Calculated properties

[DFT-PBEsol] ordered Mg0.125Zn0.875O (space group C2/m, No. 12), (001) plane strained biaxially by +1%, remaining dimensions unchanged: mean NN distance = 2.130 Å, shortest center-to-vertex distance in the Mg coordination polyhedron = 2.123 Å, maximum first-shell bond length around magnesium = 2.129 Å
[DFT-r2SCAN] Ca2SnPBr3 (space group P4/mmm, No. 123), -0.75% axial strain in the [100] direction: unit cell dimension c = 5.873 Å, crystal density = 3.787 g cm⁻³, mean NN distance = 2.938 Å, shortest center-to-vertex distance in the Br coordination polyhedron = 2.936 Å, maximum first-shell bond length around bromine = 2.973 Å, average lateral strain = 0.089 %
[DFT-PBEsol] ordered Sn0.25Ge0.25Si0.5O2 (space group Immm, No. 71), +1.5% shear, axes [001] and [100]: average electron effective mass = 0.31 m0
[vdW-DF] InB3N4 (space group P-6m2, No. 187) (remark: doubtful: it includes the strain energy of another functional's geometry): E_form = 0.68 eV/atom
[PBE+D3(BJ)] BiI3 (space group P-3, No. 147): cell volume per atom = 45.3 Å^3/atom [lab value: volume 41.94 Å³/atom (diffraction)]
[DFT (LDA)] AlBN2 (space group P3m1, No. 156): calculated minimum direct band gap = 5.015 eV
[Stillinger-Weber (force field)] 8H-ZnS (space group P63mc), -1.5% biaxial strain in the (10-10) plane: strain energy = 3.055 meV per atom, average in-plane stress (tensile positive) = -1.783 GPa
[DFT-PBEsol] CuGaSe2 (space group P4/mmm) (remark: doubtful: it includes the strain energy of another functional's geometry): ΔE relative to I-42d = 198.7 meV per atom
[DFT-PBE] AgSbSeTe (space group P3m1, No. 156): lowest zone-centre optic mode frequency (negative when imaginary) = 42.23 cm^-1
[DFT-r2SCAN] Al5InP6 (space group P31m): mh* (harmonic average over directions) = 0.420 m0, G_Hill = 47.07 GPa, polycrystalline Young's modulus (Hill) = 119.5 GPa, C11 = 155.2 GPa, C12 = 59.20 GPa
[DFT-PBEsol] SrSc2HfO6 (space group Imm2): E_form = -3.40 eV/atom
[DFT-PBE] GeSi2 (space group P-3m1, No. 164), -1.2% axial strain in the [1-100] direction (remark: doubtful: the k-points may have missed a band edge, or a crossing of bands): average electron effective mass = 0.27 m0
[HSEsol] HAlO2, 2D sheet, uniaxial ΔL/L0 = +2.4% along the in-plane direction orthogonal to a shortest lattice vector (remark: doubtful: the run may have ended in a false, metastable or unconverged electronic or spin state): IP = 7.06 eV
[DFT-PBE] La2GaAlO6 (space group P4/mmm): calculated VBM–CBM gap = 3.41 eV
[HSE06@PBE] cubic LaAlO3, (001) biaxial strain, ε = +1.6%: calculated VBM–CBM gap = 4.90 eV [lab value: unstrained LaAlO3 (phase not stated): band gap 5.8 eV]
[DFT (LDA)] VPtS4 (space group P2/m, No. 10): density of states within about 0.2 eV of the Fermi energy = 0.438 states/eV per atom, DOS spin polarization near EF = 71.65 %, maximum spin magnetic moment on a single atom = 1.007 μB
[DFT-PBEsol] Zn2HfGeO6 (space group R3, No. 146): crystal density = 7.533 g cm⁻³, mean NN distance = 1.940 Å, lattice constant a = 5.145 Å, unit cell dimension c = 13.79 Å, average distance from the Ge site to its 6 nearest neighbors = 1.915 Å
[DFT-PBE] B2NP (space group R3m), -0.75% biaxial strain in the (0001) plane: calculated minimum direct band gap = 1.363 eV
[PET-OMAD-S (machine-learned potential)] ZnSiSb2 (space group P3m1): lowest zone-centre optic mode frequency (negative when imaginary) = 42.10 cm^-1
[PET-MAD-S 1.6+D3(BJ) (machine-learned potential)] HfGeSi2O8 (space group Imm2), +2% biaxial strain in the (001) plane: strain energy = 9.315 meV per atom, average in-plane stress (tensile positive) = 7.649 GPa
[PBE+D3(BJ)] Sb2PI (space group P3m1, No. 156), under 6 GPa pressure: density of states within about 0.4 eV of the Fermi energy = 0.381 states/eV per atom
[DFT-r2SCAN] CuAl3 (space group Cmmm, No. 65): E_form = -0.05 eV/atom
[revPBE] FeCoNi2 (space group Pmmm, No. 47), (001) biaxial strain, ε = -1%: total magnetic moment per atom = 1.40 μB per atom
[DFT-PBE] ordered Hf0.2Zr0.8S2 (space group I4/m, No. 87): cell volume per atom = 20.6 Å^3/atom